Computed values

At the PBEsol level, Bi-site Se in zinc blende BiGa (Se doping level: 25%) (remark: doubtful) shows a D(E) averaged from about 0.4 eV below to about 0.4 eV above E_F of 0.256 states/eV per atom.
According to PW91, Al5Cu3Au2 (C2/m, no. 12) has a D(E) averaged from about 0.4 eV below to about 0.4 eV above E_F of 0.233 states/eV per atom.
According to r²SCAN, a neutral missing O atom (site 3 of 3) in ordered Ba0.5Sr0.5NbO3 (P4/mmm, no. 123) (30-atom host supercell) has a D(E) averaged from about 0.4 eV below to about 0.4 eV above E_F of 0.262 states/eV per atom.
According to r²SCAN, Si-site In (site 1 of 7) in ordered Sn0.125Si0.875 (P3m1, no. 156) (1 out of 28) has a D(E) averaged from about 0.4 eV below to about 0.4 eV above E_F of 0.108 states/eV per atom.
According to rev-vdW-DF2, a neutral missing N atom (site 1 of 2) in Hf4CN3 (Cmmm, no. 65) (32-atom host supercell) has a D(E) averaged from about 0.4 eV below to about 0.4 eV above E_F of 0.260 states/eV per atom.
At the WC level, TiCo3N (Pm-3m) shows a D(E) averaged from about 0.4 eV below to about 0.4 eV above E_F of 1.026 states/eV per atom, a spin polarization P close to the Fermi level of -14.21 % and a largest atomic spin magnetic moment of 0.829 Bohr magnetons.
According to r²SCAN, a neutral missing Cs atom in Laves phase Bi2Cs (24-atom host supercell) (remark: doubtful) has a D(E) averaged from about 0.4 eV below to about 0.4 eV above E_F of 0.362 states/eV per atom.
At the r²SCAN+rVV10 level, S-site Br in ordered PtS0.5SeTe0.5 (P3m1, no. 156) (1 out of 4) shows a D(E) averaged from about 0.4 eV below to about 0.4 eV above E_F of 0.294 states/eV per atom.
According to optB86b-vdW, ThCr2Si2 (I4/mmm) has a D(E) averaged from about 0.4 eV below to about 0.4 eV above E_F of 0.837 states/eV per atom and a largest atomic spin magnetic moment of 2.198 Bohr magnetons. In experiments on it, the ordered moment is 1.2 μB (for Cr, give or take 0.15, at 1.5 K, by neutron diffraction, on a powder).
According to r²SCAN, Fe2Mg9Ca (P6/mmm, no. 191) has a D(E) averaged from about 0.4 eV below to about 0.4 eV above E_F of 0.549 states/eV per atom, a spin polarization P close to the Fermi level of -27.15 % and a largest atomic spin magnetic moment of 2.870 Bohr magnetons.
At the PBEsol level, a neutral missing Zr atom in ordered Zr0.5Ti0.5H (Pmmm, no. 47) (32-atom host supercell) shows a D(E) averaged from about 0.4 eV below to about 0.4 eV above E_F of 0.617 states/eV per atom.
According to PBEsol, Sb-site Ga in half-Heusler CoNbSb (F-43m, no. 216) (1 out of 8) has a D(E) averaged from about 0.4 eV below to about 0.4 eV above E_F of 1.084 states/eV per atom.
At the r²SCAN+rVV10 level, NbMoSe4 (P-6m2) (remark: doubtful) shows a D(E) averaged from about 0.4 eV below to about 0.4 eV above E_F of 0.369 states/eV per atom.
At the PBE level, Cl substituting for S (site 1 of 3) in a sheet of NbMoS3Se (8.33% Cl) (remark: doubtful: the average over energy may be far from the value at the Fermi level itself, and can even change the other way) shows a D(E) averaged from about 0.4 eV below to about 0.4 eV above E_F of 0.388 states/eV per atom.
According to LDA (VWN), WTaS3Te (P3m1, no. 156) has a D(E) averaged from about 0.4 eV below to about 0.4 eV above E_F of 0.391 states/eV per atom.
At the PBE level, Ti2HfN3 (P2/m, no. 10) shows a D(E) averaged from about 0.4 eV below to about 0.4 eV above E_F of 0.418 states/eV per atom, a Hill-averaged shear modulus G_H of 170.2 GPa, a Young's modulus (Voigt–Reuss–Hill average) of 419.9 GPa and a Hill-averaged Poisson ratio of 0.233.
According to PBE, Si-site Ga (10-fold site) in PdRuSi4 (R-3m, no. 166) (1 out of 16) has a D(E) averaged from about 0.4 eV below to about 0.4 eV above E_F of 0.393 states/eV per atom.
At the PBEsol level, GaCr2C MAX phase shows a D(E) averaged from about 0.4 eV below to about 0.4 eV above E_F of 0.903 states/eV per atom.
At the AM05 level, Br substituting for I in a sheet of YCI (1 in 8) shows a D(E) averaged from about 0.4 eV below to about 0.4 eV above E_F of 0.233 states/eV per atom.
At the PBEsol level, O substituting for C in Nb2CAs MAX phase (P63/mmc) (1 in 8) shows a D(E) averaged from about 0.4 eV below to about 0.4 eV above E_F of 0.401 states/eV per atom.
According to RPBE, a neutral missing Al atom (site 2 of 4) in Al5Nb3 (Pmmm, no. 47) (32-atom host supercell) has a D(E) averaged from about 0.4 eV below to about 0.4 eV above E_F of 0.493 states/eV per atom.
According to vdW-DF, Mo3PtSe8 (Pmm2, no. 25) has a D(E) averaged from about 0.4 eV below to about 0.4 eV above E_F of 0.363 states/eV per atom.
At the PBE+D3(BJ) level, a neutral Te vacancy (site 2 of 3) in Hf4S2Se3Te3 (P3m1) (36-atom cell) shows a D(E) averaged from about 0.4 eV below to about 0.4 eV above E_F of 0.308 states/eV per atom.
According to RPBE, hcp Zn has a D(E) averaged from about 0.4 eV below to about 0.4 eV above E_F of 0.259 states/eV per atom.